YAg2 (I4/mmm) by BEEF-vdW → average volume per atom 22.3 Å3/atom
uvarovite (Cr2Ca3Si3O12) by LAK → heat of formation -3.12 eV per atom [observed: formation enthalpy = -6034.6 kJ/mol (uvarovite, 298 K)]
AlB2-type vanadium diboride by rev-vdW-DF2 → C33 490 GPa, C44 228 GPa, C66 282 GPa
ferroselite (iron diselenide) by vdW-DF-cx → spin moment at the Fe site 0.00 μ_B
magnesite (magnesium carbonate) by DFT (PBE) → electronic dielectric constant 2.76
uranium(IV) oxide (UO2) (Fm-3m) by B3LYP → unit-cell parameter a 5.523 angstrom [observed: a = 5.47 Å (cubic)]
monoclinic copper germanium sulphide (Cc) by LAK → longitudinal sound velocity 5.42 km s⁻¹, shear-wave speed 2.99 km s⁻¹, θD 366 K [observed: longitudinal speed of sound = 5.66 km/s (298 K, ultrasonic), Debye temperature = 254 K (300 K)]
disodium metasilicate (Na2SiO3) (Cmc21) by revTPSS → average volume per atom 13.1 Å3/atom [observed: volume = 12.58 Å³/atom (diffraction)]
Au2Er (I4/mmm) by optB86b-vdW → average volume per atom 20.1 Å3/atom [observed: volume = 19.94 Å³/atom (diffraction)]
AlI3 (P21/c) by BLYP (remark: it relaxed far from the starting structure) → heat of formation -0.83 eV per atom [observed: formation enthalpy = -302.92 kJ/mol (polycrystal, 298.15 K)]
sulvanite Cu3VS4 (P-43m) by revPBE+D3 → average volume per atom 18.1 Å3/atom [observed: volume = 19.59 Å³/atom (diffraction)]
rock-salt LiCl (Fm-3m) by PBE+D3 → heat of formation -1.99 eV per atom [observed: formation enthalpy = -408.5 kJ/mol (compiled standard enthalpy)]
TbVO4 (I41/amd) by DFT (PBEsol) → heat of formation -3.10 eV per atom
Nd2Zr2O7 (Fd-3m) by PBEsol, harmonic, on the crystal relaxed again in that (remark: without LO-TO splitting) → highest optical phonon frequency at Γ 742 cm-1
C14 ScFe2 (P63/mmc) by MS2 → unit-cell parameter a 4.904 angstrom, unit-cell parameter c 7.975 angstrom [observed: a = 4.954, c = 8.104 Å (powder, energy-dispersive XRD at zero pressure)]
mercury dichloride (HgCl2) (Pnma) by BEEF-vdW (remark: it relaxed far from the starting structure) → heat of formation -0.70 eV per atom [observed: formation enthalpy = -224.3 kJ/mol, or -0.7749 eV/atom (orthorhombic)]
marcasite chromium diantimonide by DFT (PBE) → heat of formation 0.06 eV per atom
MoPt (Pmma) by DFT (PBE) → heat of formation -0.33 eV per atom
niobium(V) iodide (NbI5) (P-1) by revPBE+D3 → average volume per atom 36.1 Å3/atom [observed: volume = 37.95 Å³/atom (diffraction)]
IrHo (Pm-3m) by PBE+D3 (remark: 4f moments left out) → spin moment at the Ir site 0.00 μ_B
strontium zirconium oxide (SrZrO3) (Pnma) by r2SCAN+D4 → unit-cell parameter a 5.829 angstrom, lattice parameter b 8.193 angstrom, unit-cell parameter c 5.784 angstrom [observed: a = 5.796, b = 5.817, c = 8.205 Å (orthorhombic perovskite, 295 K, Pbnm setting, powder XRD, on the paper's own axes)]
InSb2Se4Br (C2/m) by HSE06 hybrid DFT → computed band gap 1.70 eV [observed: band gap = 1.35 eV (UV-vis diffuse reflectance)]
VAlTe2O8 (P21/c) by DFT (PBEsol) → average volume per atom 12.7 Å3/atom [observed: volume = 13.05 Å³/atom (298 K, diffraction)]
RhHf (Pm-3m) by RPBE → net magnetization 0.00 μB per atom